Cd2Zn4S3Te3 (Cm) by HSE06@PBE -> calculated smallest direct gap 1.297 eV
Li4NCl (#166), -1% biaxial strain in the (0001) plane by PBEsol -> energy relative to the unstrained cell 1.192 meV/atom, mean in-plane stress, positive in tension -1.221 GPa
RuPd2NiGe2 (#115), +1% biaxial strain in the (001) plane, other dimensions held by PBEsol -> density of states within about 0.2 eV of the Fermi level 0.772 states/eV per atom, energy relative to the unstrained cell 3.177 meV/atom, mean in-plane stress, positive in tension 3.516 GPa
MgZnO2 (Cmmm), +0.8% biaxial strain in the (001) plane by PBE -> calculated smallest direct gap 2.034 eV [measured: MgZnO2 (alloy, P63mc): band gap = 4.5 eV (film)]
ZnGeN2 (zinc germanium dinitride) (#46) by revPBE+D3(BJ) -> density of states within about 0.2 eV of the Fermi level 0.019 states/eV per atom
TiSi (titanium monosilicide) (#65), +4.5% biaxial strain in the (010) plane by PBEsol -> calculated band gap 0.00 eV [measured: unstrained TiSi (Pnma): band gap = 0 eV (metallic, no gap)]
W7Co (#229) by MACE-MPA-0 (machine-learned potential) -> shear modulus (Hill average) 119.1 GPa, Young's modulus (Hill average) 315.9 GPa, elastic constant C11 434.8 GPa, elastic constant C12 236.5 GPa, elastic constant C44 134.7 GPa, Poisson's ratio (Hill average) 0.326
ZnGaPS (R3m), -1.5% biaxial strain in the (0001) plane, other dimensions held by SevenNet-l3i5 (machine-learned potential) -> energy relative to the unstrained cell 4.783 meV/atom, mean in-plane stress, positive in tension -2.564 GPa